Ru2BiO6 (P-31m, #162) by r2SCAN → theoretical direct gap Eg^dir 0.28 eV, theoretical Eg (with SOC) 0.12 eV
ReZnSr2O6 (I4/m, #87) by r2SCAN → net magnetic moment μ 0.1 μB/atom
Ni2CaGe2 (I4/mmm, #139), (103) slab, spin-unpolarized by r2SCAN → surface energy 1.1 J/m²
FeCaSi2O6 (C2/c, #15) by HSE06 → theoretical direct gap Eg^dir 3.63 eV, density ρ 3.62 g/cm3, energy relative to the most stable decomposition products 7 meV atom⁻¹; vs expt.: density = 3.538 g/cm³ (hedenbergite)
CoFe5 (Cmmm, #65), (101) slab by r2SCAN → surface energy 2.7 J/m²
CoNi5S8 (F-43m, #216) by r2SCAN → theoretical band gap 0.0 eV
PbSb2O6-type CaSb2O6 (P-31m), (0001) surface by r2SCAN → ionization energy 5.7 eV
ZnNiDy (Pnma, #62) by r2SCAN → bulk modulus K 97 GPa
RbHCl2 (I4/mcm, #140) by r2SCAN → theoretical band gap 6.1 eV
SiI2Br (C2/m, #12) by HSE06 → theoretical direct gap Eg^dir 4.11 eV
thorium oxide telluride (P4/nmm, #129) by r2SCAN → formation energy -2.9 eV/atom
V3NbO8 (P2/m, #10) by HSE06 (remark: the magnetic order is undecided) → net magnetic moment μ 0.3 μB/atom
CrAlZnO4 (Imma, #74) by HSE06 → formation energy -2.5 eV/atom
AuFe3 (P4/mmm, #123) by r2SCAN → shear modulus 49 GPa, modulus of elasticity 135 GPa
MgLi2Cl4 (Imma, #74) by r²SCAN+rVV10 → formation energy -2.2 eV/atom
TiFeCoSi (F-43m) by r2SCAN → net magnetic moment μ 0.0 μB/atom; vs expt.: saturation moment per atom = 0.3108 μB (magnetometry)
Al5O3N3 (Pmm2, #25) by r2SCAN → shear modulus 71 GPa, modulus of elasticity 180 GPa
Ga2Ca5Sb6 (Pbam, #55), (010) slab by r²SCAN+rVV10 → surface energy 0.8 J/m²
Mg6Ge2Si (Immm, #71) by r²SCAN+rVV10 → net magnetic moment μ 0.0 μB/atom
GaAcO3 (Pm-3m, #221) by r2SCAN → mean atomic volume 12 Å³/atom
CdInAsS (R3m) by r2SCAN → mean atomic volume 27 Å³/atom
SrCo3O6 (Cmcm) by r2SCAN → mean atomic volume 12 Å³/atom
Ag2TiO3 (C2/c) by r²SCAN+rVV10 → formation energy -1.8 eV/atom
Heusler ScPd2Sn (Fm-3m) by r²SCAN+rVV10 → density ρ 9.05 g/cm3, energy relative to the most stable decomposition products -43 meV atom⁻¹, cohesive energy 5.05 eV/atom, DOS at the Fermi level 0.42 per eV per atom